Computed values

GFN1-xTB (tight binding) predicts that ordered In0.75Ga0.25N (P3m1, #156) has a volume of 16 Å³/atom. PBE gives Fe (I4/mmm, #139) (biaxially strained by +2.4% in the (001) plane, cell otherwise fixed) a net magnetic moment of 0.0 μB/atom. Experimentally, Fe (bct, I4/mmm) has a saturation moment per atom of 2.2 μB (40 K, 0.8 nm film on MgO(001), Au capped, polarised neutron reflection). PBE gives AgLuO2 (R-3m) (remark: without LO-TO splitting) a highest zone-center phonon frequency of 466 cm-1. GFN1-xTB (tight binding) gives rocksalt InAs (Fm-3m, #225) a volume of 20 Å³/atom. In experiments on InAs (F-43m), the volume is 27.79 Å³/atom (diffraction). r2SCAN gives ordered In0.2Ga0.8As0.4Sb0.6 (R3m, #160) a calculated band gap of 0.0 eV. LDA gives Pt (Fm-3m, #225) an elastic constant C44 of 90.61 GPa, a Poisson's ratio (Hill average) of 0.402, a longitudinal speed of sound in a polycrystal of 4.262 km/s, a transverse speed of sound in a polycrystal of 1.725 km/s and an elastic Debye temperature of 237.0 K. In experiments on it, the C44 is 73.4 GPa (single crystal, 300 K, inelastic X-ray scattering), the Poisson's ratio is 0.39 (298 K, annealed), the longitudinal speed of sound is 3.96 km/s (polycrystal, 293 K), the transverse speed of sound is 1730 m/s (293 K) and the Debye temperature is 240 K (fcc). PBE predicts that InAlHgTe2Se2 (C2, #5) has a lowest optical phonon at the zone centre (negative if imaginary) of 35.01 cm⁻¹. PBE predicts that SiO2 (P6222) (at 9 GPa) (remark: doubtful: it includes the strain energy of another functional's geometry) has an enthalpy relative to the P3121 structure of 81.70 meV/atom. PBEsol gives InAgO (Cmme) a density of 7.364 g/cm³, a mean distance to the nearest neighbour of 2.151 Å, a lattice constant a of 6.763 Å, a lattice constant b of 8.676 Å, a lattice constant c of 3.669 Å and a mean distance from the Ag site to its 2 nearest neighbours of 2.103 Å. PBEsol predicts that SnSi2O6 (C2, #5) ((001)-plane biaxial strain: +1.5%) has a calculated smallest direct gap of 3.519 eV. MACE-MPA-0 (machine-learned potential) gives ordered Mg0.375Cd0.25Zn0.375O (P3m1, #156) a formation energy of -1.9 eV/atom. PBE+D3 predicts that Cs2S3 (Cmc21, #36) has a calculated smallest direct gap of 1.440 eV. PBEsol gives ZnK2C2O6 (R-3m, #166) (remark: doubtful: the cell is unstable against strain in DFT) an elastic constant C11 of 154.4 GPa, an elastic constant C12 of 80.40 GPa, an elastic constant C13 of 33.85 GPa, an elastic constant C33 of 60.75 GPa and an elastic constant C44 of -2.57 GPa. r2SCAN gives Fe2Co4InSi (R-3m) (remark: doubtful: it includes the strain energy of another functional's geometry) a formation energy of -0.2 eV/atom. PBE predicts that cubic BAs (F-43m) has a Poisson's ratio (Hill average) of 0.140, a Vickers hardness (empirical estimate) of 18.95 GPa, a longitudinal speed of sound in a polycrystal of 7.667 km/s, a transverse speed of sound in a polycrystal of 4.960 km/s and an elastic Debye temperature of 673.0 K. In experiments on it, the Poisson's ratio is 0.22 (cubic), the Knoop hardness is 19 GPa and the Debye temperature is 800 K (zincblende). PET-OMat-S (machine-learned potential) gives Zn3Se2Te (P-3m1, #164) a formation energy of -0.3 eV/atom. LDA predicts that fcc Ni has an elastic constant C12 of 212.3 GPa, an elastic constant C44 of 154.8 GPa and a largest spin moment on one atom of 0.593 μB. Experiment gives it a C12 of 151 GPa, a C44 of 122 GPa (fcc, single crystal) and an ordered moment of 0.6 μB (fcc, for Ni, 0 K, neutron diffraction). r2SCAN+rVV10 predicts that NbW2MoSe8 (Pmm2) has a formation energy of -0.7 eV/atom. PBE gives HfPb2O4 (I4/mmm, #139) (pressurized to 4 GPa) a volume of 15 Å³/atom. PBE predicts that ReTiGe (P-62m, #189) (under uniaxial strain of -1% in the [11-20] direction) (remark: doubtful: the k-mesh, or the interpolation on it, may be too coarse) has a density of states within about 0.2 eV of the Fermi level of 0.240 states/eV per atom. vdW-DF-cx predicts that NbPt2Se6 (C2/m) has a density of states within about 0.2 eV of the Fermi level of 0.607 states/eV per atom. PBEsol gives Mo2W3Ta (Cm, #8) (under uniaxial strain of -2% in the [010] direction) a calculated band gap of 0.0 eV. LAK gives Hf2YKO6 (Amm2, #38) a volume of 14 Å³/atom. PBEsol predicts that Al2GaPAs2 (P3m1, #156) (pressurized to 3 GPa) has a lattice constant a of 3.913 Å, a lattice constant c of 9.591 Å, a density of 3.976 g/cm³, a mean distance to the nearest neighbour of 2.379 Å, a shortest distance from P to its first shell of neighbours of 2.336 Å and a longest distance from P to its first shell of neighbours of 2.372 Å. PET-MAD-S 1.6 (machine-learned potential) predicts that Sn2Pb3Se2Te3 (I4mm, #107) (under uniaxial strain of -3% in the [110] direction) has an energy relative to the unstrained cell of 10.50 meV/atom and a uniaxial stress, positive in tension of -3.630 GPa. GW (G0W0@PBE) gives rocksalt NaF (Fm-3m, #225) a calculated band gap of 11.1 eV. In experiments on it, the band gap is 11.5 eV (approximate). PBE gives NbHf2ZrN4 (Cmmm, #65) (+2.4% axial strain along [010] at fixed cross-section) a density of states within about 0.2 eV of the Fermi level of 0.373 states/eV per atom, an energy relative to the unstrained cell of 10.94 meV/atom and a uniaxial stress, positive in tension of 12.19 GPa. PBEsol predicts that AuScGe (F-43m, #216) has a volume of 20 Å³/atom. In experiments on AuScGe (P63mc), the volume is 18.34 Å³/atom (diffraction). PBE gives wurtzite AlN (P63mc, #186) a shear modulus (Hill average) of 121.4 GPa, a Young's modulus (Hill average) of 301.4 GPa, an elastic constant C11 of 375.2 GPa, an elastic constant C12 of 127.8 GPa and an elastic constant C13 of 97.55 GPa. Experimentally, it has a shear modulus of 135 GPa (isotropic average of measured elastic constants), a Young's modulus of 345 GPa (hexagonal), a C11 of 410 GPa (wurtzite, 300 K), a C12 of 149 GPa (wurtzite, 298 K) and a C13 of 98.9 GPa (single crystal, 300 K). MACE-MPA-0 (machine-learned potential) predicts that B1 RbF has a bulk modulus of 23 GPa. In experiments on it, the bulk modulus is 28 GPa (single crystal, from single-crystal elastic constants). PBE+D3(BJ) predicts that NaH (Fm-3m, #225) (+2.4% axial strain along [001] at fixed cross-section) (remark: without LO-TO splitting) has a highest zone-center phonon frequency of 570 cm-1. In the lab, unstrained NaH (Fm-3m) shows a highest zone-centre phonon of 500.3 cm⁻¹ (powder, zone-centre TO phonon). PBEsol gives TaScSrBaO6 (F-43m, #216) a lattice constant a of 8.122 Å, a density of 6.779 g/cm³ and a mean distance to the nearest neighbour of 2.169 Å.